Calculated properties

| crystal | space group | case | functional | result | experiment |
|---|---|---|---|---|---|
| WAsO$_4$ | Pna2$_1$ | - | r2SCAN+rVV10 | formation enthalpy -1.78 eV atom⁻¹ | - |
| Hg$_3$TlO$_2$F$_3$ | P6$_3$mc | - | r²SCAN | high-frequency dielectric constant ε$_∞$ (r2SCAN) 5.36 | - |
| Ge$_2$IrO$_6$ | Pbcn | - | r²SCAN | magnetic moment 0.00 Bohr magnetons per atom | - |
| SrV2O4Se2 | P1 | - | r²SCAN | V/N 17.1 Å^3/atom | - |
| RhVS4 | P41 | - | HSE06+D3 | magnetic moment 0.00 Bohr magnetons per atom | - |
| Pt$_3$Nb | I4/mmm | - | r²SCAN | V/N 15.6 Å^3/atom | Pt3Nb (P21/m): volume 15.35 Å³/atom (diffraction) |
| V3Mn2Si3 | P63/mcm | - | r²SCAN | magnetic moment 0.00 Bohr magnetons per atom | - |
| Y6Fe3Ni | Cm | (10-1) surface | r²SCAN | surface formation energy 0.93 J/m² | - |
| GaIrMn | I$\bar{4}$m2 | - | r²SCAN | energy gain of noncollinear order over the lowest collinear state 12.5 meV per magnetic atom; noncollinear stabilization energy with the crystal structure held fixed 38.6 meV per magnetic atom; energy gain of noncoplanar order over the lowest coplanar or collinear state 11.6 meV per magnetic atom; energy gain of the lowest magnetic state found (collinear or noncollinear) over the trial's own order 12.5 meV per magnetic atom; angle between moments on the nearest non-collinearly aligned neighbours 109 degrees; net moment per magnetic atom from an unconstrained noncollinear calculation 0.00 Bohr magnetons | - |
| Rb4Ti2NH2OF15 | P1 | - | r²SCAN | density ρ 3.32 g cm⁻³; cohesive energy E$_c$ 4.37 eV atom⁻¹ | - |
| GaFeNiZnO$_5$ | P3m1 | - | HSE | calculated band gap 2.40 eV | - |
| Fe$_2$O$_5$As | C2/c | - | r2SCAN+U | density ρ 4.59 g cm⁻³; E$_{compound}$ − E$_{competing}$ phases 29 meV atom⁻¹ | - |